Computed values

Compound & Symmetry & System & measured & Method & Remark & Mean atomic volume [Å³ per atom] \\
\hline
orthorhombic HfTiOs$_2$As$_2$ & Amm2, orthorhombic & (100)-plane biaxial strain: +1% & - & LDA & - & 15.3 \\
monoclinic CuZr & Cm, monoclinic & - & - & EAM (force field) & doubtful: it relaxed to a cell whose proportions differ from the given one's by over 8% & 18.2 \\
MgZn3O4 & P3m1 & -1% uniaxial strain along [0001] & - & SevenNet-0 (machine-learned potential) & - & 12.3 \\
tetragonal BaYAgCuO$_5$ & P4mm, tetragonal & (001)-plane biaxial strain: +0.5% & - & PET-OMat-S (machine-learned potential) & - & 14.1 \\
zinc-blende AlAs & F-43m & at 3 GPa & AlAs (F-43m) at ambient pressure: volume 22.67 Å³/atom (diffraction) & GFN1-xTB (tight binding) & - & 20.9 \\
trigonal Pb$_3$Ge$_{13}$ & P3m1, trigonal & - & - & PBE & - & 27.3 \\
orthorhombic Pb$_2$SnS$_2$Se & Imm2, orthorhombic & (001)-plane biaxial strain: +1.5% & - & MACE-MPA-0 (machine-learned potential) & - & 28.1 \\
VSe4 & C2/c & - & - & rev-vdW-DF2 & - & 22.7 \\
WPdSi & Cm & - & - & PET-OMAD-S (machine-learned potential) & - & 14.3 \\
ilmenite-type LiTaO$_3$ & R$\bar{3}$, rhombohedral & - & LiTaO3 (R3c): volume 10.57 Å³/atom (293 K, diffraction) & SevenNet-0 (machine-learned potential) & - & 11.5 \\
Cu2ZrWO6 & R-3 & - & - & PBEsol & - & 11.1 \\
B20 AlPt & P2$_1$3, cubic & - & - & EAM (force field) & - & 15.3 \\